Formula & Space group & Case & lab value & Method & Remark & Result \\
\hline
Sn2SSeTe2 & C2 & - & - & B1WC & - & calculated band gap 1.0 eV \\
Y2BiO2 & I4/mmm & +1.2% biaxial strain in the (100) plane & - & PBEsol & - & volume 20 Å³ per atom \\
V2PdSi2 & Immm & - & - & HSE03 & - & volume 14 Å³ per atom \\
Al₄InP₄Sb & I4̄ & - & - & HISS & - & calculated band gap 2.4 eV \\
O₂S₃Sb₂Sr₂ & C2/m & - & - & MACE-MPA-0 (machine-learned potential) & without LO-TO splitting & highest zone-center phonon 612 cm⁻¹ \\
Al₅AsSb₄ & Imm2 & - & - & LDA & doubtful: it includes the strain energy of another functional's geometry & formation energy -0.2 eV per atom \\
Cu₈NbTaTi₂ & C2/m & (010) in-plane biaxial strain of +2%, no out-of-plane cell relaxation & - & LDA & - & density of states within about 0.4 eV of the Fermi level 0.470 states/eV per atom \\
In₄SSe₃ & R3m & at p = 1.5 GPa & - & HSE06+D3(BJ) & - & lowest optical phonon at the zone centre (negative if imaginary) 28.22 cm⁻¹ \\
InMgNSc₂ & P4/mmm & - & - & PBEsol & doubtful & Drude plasma energy (mean over directions) 1.501 eV; Drude plasma energy (along c) 1.308 eV; resistivity times mean free path, ρλ (along c) 158.2 10⁻¹⁶ Ω m² \\
Al₂Au₂NbV & C2/m & - & - & LDA & - & magnetic moment 0.3 μB per atom \\
Ga₃PdSr₂ & P6̄m2 & - & - & LDA & - & volume 24 Å³ per atom \\
MgZn₅ & P6̄2m & - & - & AM05 & doubtful & density of states within about 0.2 eV of the Fermi level 0.281 states/eV per atom \\
Hg2Te2SeS3 & Cm & - & - & LDA & - & electron effective mass 0.26 electron masses \\
AgNb₂ & C2/m & - & - & PBEsol & - & volume 17 Å³ per atom \\
As₄CdGe₂Mg & I4̄ & - & - & optB88-vdW & doubtful: it includes the strain energy of another functional's geometry & formation energy -0.2 eV per atom \\
CaPbTe₂ & P4/mmm & - & - & HSE06 & - & calculated smallest direct gap 1.421 eV \\
Co₃Fe₂Ga₆Ru & C2/m & - & - & SevenNet-l3i5 (machine-learned potential) & - & formation energy -0.2 eV per atom \\
AlGeNi & P4/nmm & - & - & PBEsol+DMFT & - & largest lasting moment of a d shell in the paramagnet 0.039 μB; largest instantaneous moment of a d shell 0.949 μB; mass enhancement of the quasiparticles 1.099 \\
Ca₂LaNbO₆ & I4/m & - & - & BEEF-vdW & - & highest zone-centre vibration of the computed cell 767.4 cm⁻¹ \\
Al₂AsGa₃Sb₄ & Imm2 & under uniaxial strain of -0.75% in the [010] direction & - & r2SCAN & - & volume 28 Å³ per atom \\
delafossite AgAlO₂ & R3̄m & - & AgAlO2 (P63/mmc): volume = 11.09 Å³/atom (diffraction) & r2SCAN & - & volume 11 Å³ per atom \\
Ba2Zn2SiAl & P-6m2 & on the lattice of Ba2Zn2SiSn & - & r2SCAN & - & resistivity times mean free path, ρλ (along c) 313.7 10⁻¹⁶ Ω m² \\
FeTa₂V₂W & P4mm & - & - & r2SCAN & doubtful & magnetic moment 0.0 μB per atom \\
bismuthinite (Bi2S3) & Pnma & +2.4% shear strain between [010] and [100] & Bi2S3 (Pnma): smallest direct gap = 1.7 eV (electrodeposited film) & HSE06+D3 & - & calculated smallest direct gap 2.133 eV; energy relative to the unstrained cell 0.208 meV/atom; shear stress 0.093 GPa \\
Al₄Ga₃InP₈ & R3m & - & - & PBEsol & - & elastic constant C13 43.63 GPa; elastic constant C33 164.1 GPa; elastic constant C44 39.80 GPa; Poisson's ratio (Hill average) 0.268; Vickers hardness (empirical estimate) 6.886 GPa; longitudinal speed of sound in a polycrystal 6.529 km/s \\
Au₂LuSi₂ & I4/mmm & - & - & PBEsol & - & volume 18 Å³ per atom \\
Ge₂LaO₇Sc & C2 & - & - & PBEsol & - & elastic Debye temperature 423.4 K \\
Al₃AsInN₃ & P3m1 & - & - & SevenNet-l3i5 (machine-learned potential) & doubtful: it relaxed to a cell whose proportions differ from the given one's by over 8%; without LO-TO splitting & highest zone-center phonon 615 cm⁻¹ \\
Hg₃MgS₄ & P3m1 & +2.25% [11̄00]/[0001] shear strain & - & r2SCAN & - & energy relative to the unstrained cell 0.536 meV/atom; shear stress 0.304 GPa \\
Ba2InO3Br & P4/nmm & +1% biaxial strain in the (001) plane & - & r2SCAN & without LO-TO splitting & highest zone-center phonon 583 cm⁻¹ \\
C₄HfV₃ & Pmm2 & - & - & r²SCAN+rVV10 & - & calculated band gap 0.0 eV \\
Al₅N₂P₂Sb & R3m & - & - & r2SCAN & - & lowest optical phonon at the zone centre (negative if imaginary) 51.82 cm⁻¹ \\